According to PBEsol+D3, zinc-blende AlP [F-43m] (-1.6% uniaxial strain along [110]) has an average volume per atom of 20.3 Å3/atom.
At the GGA-PBE level, VN [Fm-3m] shows an average volume per atom of 8.7 Å3/atom. As measured, VN (Fm-3m) has a volume of 8.82 Å³/atom (293 K, diffraction).
At the DFT-LDA level, titanium vanadium germanide (TiVGe4) [F222] (-0.8% (001) biaxial strain) shows an average volume per atom of 14.3 Å3/atom.
According to DFT-LDA, nickel silicide (NiSi) [Pmmn] (uniaxial [010] strain of +2.4%) has an average volume per atom of 11.0 Å3/atom. Experiment gives unstrained NiSi (Pnma) a volume of 12.09 Å³/atom (diffraction).
According to GFN1-xTB (tight binding), Ge5C3 [P-43m] has an average volume per atom of 15.3 Å3/atom.
According to r2SCAN+D3(BJ), ZnSiN2 [P-6m2] (under an applied pressure of 12 GPa) has an average volume per atom of 10.5 Å3/atom.
At the GGA-PBE level, SnSiWO6 [R3] (+1.5% uniaxial strain along [0001]) shows an average volume per atom of 13.4 Å3/atom.
According to rev-vdW-DF2, InGaTe2 [P3m1] has an average volume per atom of 33.3 Å3/atom.
According to MACE-MPA-0 (machine-learned potential), ScAlO3 [R3c] has an average volume per atom of 10.0 Å3/atom. Measurements on ScAlO3 (Pnma) find a volume of 9.30 Å³/atom (283 K, diffraction).
According to optB88-vdW, Tl2ClI [Amm2] has an average volume per atom of 36.7 Å3/atom.
According to GGA-PBEsol, hafnium zirconium oxide (Hf3ZrO8) [I-42m] (uniaxial [001] strain of -1%) has an average volume per atom of 10.8 Å3/atom.
At the PBE+rVV10L level, Zn2NI [P3m1] shows an average volume per atom of 20.2 Å3/atom.